Calculated properties

Crystal; Space group; Case; Method; Remark; Result; experiment
Se3Sn4Te; Pmmm; -; PET-MAD-S 1.6 (machine-learned potential); -; cell volume per atom 29 A^3/atom; -
C2CrNb; P4/mmm; -; AM05; doubtful: it includes the strain energy of another functional's geometry; formation energy referenced to the Fm-3m phases of NbC and CrC 132.6 meV/atom; -
AlIn2Sc; I-4m2; -; hybrid DFT (HSE06); -; calculated band gap Eg 0.0 eV; -
CsO6Rb; Cmmm; -; hybrid DFT (HSE06); -; DOS within ~0.2 eV of EF 0.807 states/eV per atom; -
Ag3Cu; P6_3/mmc; -; hybrid DFT (HSE06); -; cell volume per atom 16 A^3/atom; -
Cl4HgTi2; C2/m; at 1 GPa; r²SCAN+D3(BJ); -; cell volume per atom 23 A^3/atom; -
AlInS3; C2/m; -; HSE06+D3(BJ); -; enthalpy of formation -1.0 eV atom⁻¹; -
PtIr2Cu; P4/mmm; -; PET-OMat-S (machine-learned potential); -; cell volume per atom 14 A^3/atom; -
Cl3MgTl; Pm-3m; -; MGGAC; -; calculated band gap Eg 4.9 eV; -
Ca6S8Sn; Fm-3m; -; PET-OMat-S (machine-learned potential); -; cell volume per atom 25 A^3/atom; -
CaBeSe2; I-42d; -; hybrid DFT (HSE06); -; calculated smallest valence-to-conduction band gap at the same k-point 3.271 eV; -
AgAlCl6Rb2; Fm-3m; -; DFT (r2SCAN); -; "mass density 3.350 g cm⁻³; mean NN distance 2.622 Å; length of lattice vector a 10.09 Å; ⟨dNN⟩ (Al site, 6-fold coordination) 2.338 Å"; -
AgAlScZn; F-43m; +1% biaxial strain in the (001) plane; DFT (r2SCAN); -; "mass density 5.994 g cm⁻³; mean NN distance 2.805 Å; shortest Zn–neighbor distance in the first coordination shell 2.805 Å; longest center-to-vertex distance in the Zn coordination polyhedron 2.805 Å; strain along the (001) plane normal -1.479 %"; -
Cu4GeSi3Zr2; Amm2; -; DFT (r2SCAN); doubtful; DOS within ~0.4 eV of EF 0.252 states/eV per atom; -
Cu3In2; C2/m; -; DFT (PBEsol); without LO-TO splitting; highest-frequency Γ mode without LO–TO splitting 183 1/cm; -
silver aluminum selenide; R-3m; -; hybrid DFT (HSE06); -; calculated band gap Eg 1.8 eV; AgAlSe2 (chalcopyrite, I-42d): band gap 2.55 eV
Ba2Ge3Si; P-6m2; -; r²SCAN+SOC; -; DOS within ~0.2 eV of EF 0.493 states/eV per atom; -
GaInMo2O8; P-3m1; -; DFT (PBEsol); -; enthalpy of formation -1.8 eV atom⁻¹; -
IrNbTa2; Fm-3m; -; DFT (r2SCAN); -; enthalpy of formation -0.4 eV atom⁻¹; -
AsCa2KRbSb; P4mm; -; AFQMC; -; cohesive energy Ec 2.800 eV atom⁻¹; -
HgMg4STe4; R3m; -; DFT-LDA; -; enthalpy of formation -0.8 eV atom⁻¹; -
MgTi2O5; Cmcm; on the lattice of MgHf2O5; hybrid DFT (HSE06); -; calculated band gap Eg 4.0 eV; unstrained MgTi2O5 (Cmcm): band gap 3.6 eV (298 K)
cubic scandium nitride; -; +1.5% uniaxial strain along [111]; DFT (PBEsol); -; cell volume per atom 11 A^3/atom; unstrained ScN (Fm-3m): volume 11.39 Å³/atom (diffraction)
La2GaGe3; C2; -; DFT (r2SCAN); -; "length of lattice vector a 6.304 Å; b lattice parameter 14.37 Å; unit-cell parameter c 4.381 Å; mass density 6.580 g cm⁻³; mean NN distance 2.692 Å; avg. distance from Ge to its 3 NNs 2.493 Å"; -
AlFeO3; Amm2; -; DFT (r2SCAN); not the ground state; magnetic moment 1.0 Bohr magnetons per atom; AlFeO3 (orthorhombic, Pna21): saturation moment per atom 0.08 μB (powder, approximate, spontaneous magnetization per Fe)
AsBe2Na2P; P-6m2; -; DFT (PBEsol); -; me* 0.52 mₑ; -
MgCd2S3; P3m1; -3% biaxial strain in the (0001) plane; HISS; -; calculated band gap Eg 2.9 eV; -
Sc2Se; P6_3/mmc; -; hybrid DFT (HSE06); doubtful: it includes the strain energy of another functional's geometry; enthalpy of formation -1.1 eV atom⁻¹; -
Hf2Zr4B3C; C2; -; DFT (r2SCAN); -; calculated band gap Eg 0.0 eV; -
MgRhCuSn; F-43m; -; rev-vdW-DF2; -; cell volume per atom 16 A^3/atom; -
Ni3Si; Pm-3m; +2% uniaxial strain along [110]; PET-OMAD-S (machine-learned potential); -; "strain energy 3.523 meV/atom; uniaxial stress (tension positive) 5.174 GPa"; -
BrCl2HRb4; P2/m; +1% uniaxial strain along [100]; PBEsol+D3(BJ); -; "strain energy 0.100 meV/atom; uniaxial stress (tension positive) 0.150 GPa"; -